How well do first-principles methods describe C5H6Br2N2O2 (Pnma)?

Volume
- calculated, r2SCAN+rVV10: 11.42 Å³/atom
- lab: 12.37 Å³/atom (291 K, diffraction)